Computed values

Calculations on the La₃GeN (100) surface (No. 127) (3.5 Å film) with HSE (remark: doubtful: it includes the strain energy of another functional's geometry) yield a specific surface energy of 0.87 J m⁻².
Calculations on a neutral As-on-P antisite in Ga2Al3PAs4 (R3m) (70-atom cell) with evGW0@PBEsol yield a calculated widest band gap in the vicinity of the Fermi level of 2.017 eV and a calculated energy gap between occupied and unoccupied states of 2.017 eV.
Calculations on the IrCo₄Pt (101̄0) surface (No. 164) (4.5 Å film) with GGA-PBEsol yield a work function Φ of 4.97 eV.
Calculations on a (112̄0) thin film of Pt₇Ni₂ (about 7 Å thick ({211} on the underlying cubic axes), with Ir for the outermost Pt) with HSEsol (remark: doubtful) yield a work function Φ of 5.42 eV.
Calculations on Ga substituting for Mo in A15 Mo3Si (Pm-3n) (1 in 24) with GGA-PBEsol yield an energy of substitution of 1.60 eV.
With MACE-MPA-0 (machine-learned potential), we obtain for ScNiSn (No. 62) an average volume per atom of 18.4 Å³ per atom. As measured, it has a volume of 18.03 Å³/atom (diffraction).
Calculations on a vanadium dopant on a titanium site in Cs₂TiP₂ (No. 72) (1 in 6) with GGA-PBEsol yield a net magnetic moment of the simulation cell (spin only) of 1 μB and a highest spin magnetic moment among all atomic sites of 0.552 μB.
With B3LYP, we obtain for Ge₂N₂O (No. 36) a calculated widest band gap in the vicinity of the Fermi level of 4.716 eV and a calculated energy gap between occupied and unoccupied states of 4.716 eV.
Calculations on neutral antisite lutetium on the strontium sublattice (Lu_Sr) in SrLu₂O₄ (No. 63) (28-atom cell) with r²SCAN yield an average displacement of first-nearest-neighbor atoms away from the defect site of -0.193 Å and a largest displacement magnitude among host-lattice atoms of 0.263 Å.
Calculations on a neutral Zr vacancy (15-fold site) in Zr3ZnN (Cmcm) (30-atom cell) with r²SCAN yield a largest displacement magnitude among host-lattice atoms of 0.164 Å.
Calculations on the Zn₃SSe₂ (100) surface (No. 119) (3.9 Å film) with r²SCAN yield an ionisation energy of 6.02 eV.
Calculations on a neutral oxygen vacancy defect (v_O) (site 2 of 2) in MgSnO₂ (No. 42) (36-atom cell) with HSE yield a calculated widest band gap in the vicinity of the Fermi level of 1.998 eV and a calculated energy gap between occupied and unoccupied states of 1.998 eV.
With r2SCAN+D4, we obtain for a bismuth dopant on a tellurium site (Bi_Te) (site 1 of 2) in CsLaTe₂ (No. 160) (1 in 14) a calculated widest band gap in the vicinity of the Fermi level of 1.216 eV and a calculated energy gap between occupied and unoccupied states of 0.254 eV.
Calculations on a neutral Al-on-Pt antisite (9-fold site) in BaPt4Al6 (P-6m2) (33-atom cell) with r2SCAN+SOC yield a density of states N(E) averaged over approximately EF ± 0.4 eV of 0.320 states/eV per atom.
With HSE, we obtain for the BeCuGaSe₃ (010) surface (No. 8) (7.7 Å film) a calculated lowest direct bandgap of 2.629 eV.
With optB88-vdW, we obtain for the (010) surface of IrSi (P21/c) (20.5 Å film) a work function Φ of 5.07 eV. Experiment gives IrSi (Pnma) a work function of 5.08 eV (photoemission in UHV).
With LAK, we obtain for Ta₂MoIr₃ (No. 26) a density of states N(E) averaged over approximately EF ± 0.4 eV of 0.534 states/eV per atom.
With r²SCAN, we obtain for a strontium dopant on an ytterbium site (Sr_Yb) in zircon-type YbVO₄ (1 in 6) (remark: 4f moments left out) a density of states N(E) averaged over approximately EF ± 0.4 eV of 0.426 states/eV per atom, a spin polarisation in the vicinity of the Fermi level of -17.78 %, a net magnetic moment of the simulation cell (spin only) of 0.864 μB and a highest spin magnetic moment among all atomic sites of 0.064 μB.
With LDA, we obtain for a sheet of HfTaTi2Se8 (Cm) (2 layers) a density of states N(E) averaged over approximately EF ± 0.2 eV of 0.417 states/eV per atom.
Calculations on a manganese dopant on a tantalum site (Mn_Ta) in Ba₂LaTaO₆ (No. 12) (1 in 4) with r²SCAN yield a calculated widest band gap in the vicinity of the Fermi level of 2.187 eV and a calculated energy gap between occupied and unoccupied states of 0.156 eV.
Calculations on a lithium dopant on a gold site (Li_Au) in La₃Au₂Ag₃ (No. 157) (1 in 6) with r²SCAN yield an a-axis length of 7.560 Å, a c-axis length of 4.138 Å, a mean distance between the dopant and its 9 nearest neighbours of 3.098 Å and a volume change per atom of 0.261 %.
With r²SCAN, we obtain for the Sc₂InSe (112̄0) surface (No. 166) (3.6 Å film) a density of states N(E) averaged over approximately EF ± 0.2 eV of 0.910 states/eV per atom.
Calculations on the Pt₂Ni₃Al₅ (110) surface (No. 123) (8.3 Å film) with BLYP yield a work function Φ of 4.38 eV.
Calculations on a copper dopant on a zinc site (Cu_Zn) in YIrZn (No. 157) (1 in 9) with PET-OMAD-S (machine-learned potential) yield an energy of substitution of 0.61 eV.